First-principles data

[AM05] ZnV2O4 (I41/amd): net magnetization = 0.00 μB/atom
[DFT-HSE06] BaSbO3 (C2/m), +0.75% uniaxial strain along [001]: cell length a = 10.37 Å, b lattice parameter = 5.963 Å, unit-cell parameter c = 6.046 Å, mass per unit volume = 6.708 g/cm³, mean nearest-neighbour (NN) spacing = 2.187 Å, smallest first-neighbour distance of antimony = 2.005 Å
[DFT-r2SCAN] LaNaO2 (I41/amd): volume per atom = 16.4 Å³/atom
[DFT-r2SCAN] In4Ga3As4Sb3 (R3m), under an applied pressure of 4 GPa: cell length a = 4.240 Å, unit-cell parameter c = 72.66 Å, mass per unit volume = 5.872 g/cm³, mean nearest-neighbour (NN) spacing = 2.517 Å, smallest first-neighbour distance of antimony = 2.597 Å, distance from antimony to the furthest atom in its first coordination sphere = 2.773 Å
[v2-sregTM] cubic TaSrO3, biaxially strained by +4.5% in the (110) plane: calculated electronic band gap = 0.00 eV
[AM05] InTe (Fm-3m), +1.2% uniaxial strain along [111]: volume per atom = 29.9 Å³/atom [observed: unstrained InTe (Fm-3m): volume = 29.22 Å³/atom (diffraction)]
[N12] MnCo4Ga3 (Pmmm): density of states within about 0.2 eV of the Fermi energy = 0.542 states/eV per atom, DOS spin polarization near EF = 37.17 %, highest spin moment of any atom = 2.924 μ_B
[DFT-PBEsol] KMg4PAs2 (P4/mmm): mass per unit volume = 2.708 g/cm³, mean nearest-neighbour (NN) spacing = 2.755 Å, cell length a = 4.379 Å, unit-cell parameter c = 10.14 Å, K-site bond length averaged over the 20 nearest neighbours = 3.992 Å
[vdW-DF2] Ir2Ta (Cmmm): density of states within about 0.2 eV of the Fermi energy = 0.517 states/eV per atom
[PBEsol+SOC] NpB2 (P6/mmm): density of states within about 0.4 eV of the Fermi energy = 1.035 states/eV per atom, highest spin moment of any atom = 1.315 μ_B, maximum absolute local orbital moment = 0.970 μ_B
[MACE-MPA-0 (machine-learned potential)] Pd4Co4Mn (I4/mmm): volume per atom = 13.5 Å³/atom
[WC] GaIn2P2As (Cm): calculated smallest direct gap = 0.311 eV
[r²SCAN+SOC] SnSrS3 (Pm-3m), under an applied pressure of 12 GPa: density of states within about 0.2 eV of the Fermi energy = 0.297 states/eV per atom
[vdW-DF2] C (C2/m), -0.5% strain applied along the [100] axis: calculated smallest direct gap = 4.952 eV [observed: unstrained C (diamond, Fd-3m): smallest direct gap = 7.3 eV (298 K)]
[GFN1-xTB (tight binding)] rock-salt GaAs: Hill-averaged shear modulus GH = 19.92 GPa, aggregate Young's modulus Y (VRH) = 54.42 GPa, C11 = 113.9 GPa, C12 = 44.70 GPa, C44 = 13.52 GPa, polycrystalline Poisson's ratio ν (Hill average) = 0.366 [observed: GaAs (F-43m): shear modulus = 46.6 GPa, Young's modulus = 119 GPa (single crystal), Poisson's ratio = 0.24]
[r²SCAN+D3(BJ)] C4H12Ge (Pnma), in the unit cell of C4H12Si: hole effective mass mh* harmonically averaged over directions = 2.184 m_0
[rev-vdW-DF2] W2SnS6 (P3m1), -3% biaxial strain in the (0001) plane: calculated electronic band gap = 0.00 eV
[DFT-HSE06] Hg5MgSe6 (R3): calculated electronic band gap = 0.43 eV
[DFT-r2SCAN] La2O3 (Pnma), -1% biaxial strain in the (100) plane: cell length a = 6.354 Å, b lattice parameter = 3.560 Å, unit-cell parameter c = 13.81 Å, mass per unit volume = 6.931 g/cm³, mean nearest-neighbour (NN) spacing = 2.412 Å, smallest first-neighbour distance of oxygen = 2.361 Å [observed: unstrained La2O3 (P-3m1): density = 6.51 g/cm³ (approximate)]
[Stillinger-Weber (force field)] ordered Cd0.75Zn0.25Se0.75Te0.25 (Pm): volume per atom = 27.9 Å³/atom
[HSE06+D3] C4H6N2S2Sn (Pmmn), under an applied pressure of 1 GPa: cell length a = 7.560 Å, b lattice parameter = 9.374 Å, unit-cell parameter c = 5.553 Å, mass per unit volume = 2.236 g/cm³, mean nearest-neighbour (NN) spacing = 1.245 Å, smallest first-neighbour distance of sulfur = 1.593 Å [observed: C4H6N2S2Sn (Pmmn): a = 7.769, b = 9.654, c = 5.569 Å (174 K, diffraction, on the paper's own axes)]
[HISS] AgK5O2Se (P4/mmm), in the unit cell of K5AgO2Po: B0 = 19 GPa
[DD-r²SCANH] C6H6F8O6 (C2/c), under an applied pressure of 1 GPa: calculated smallest direct gap = 9.756 eV
[DFT-HSE06] NiFe3O6 (Cmmm) (remark: not the ground state; doubtful: it includes the strain energy of another functional's geometry): heat of formation = -1.19 eV atom⁻¹